First-principles data

In experiments on Cl6Cs2Sn (Fm-3m), the volume is 30.78 Å³/atom (diffraction). Calculations on vacancy-ordered double perovskite Cl6Cs2Sn with r²SCAN yield a V/N of 31.8 Å3/atom.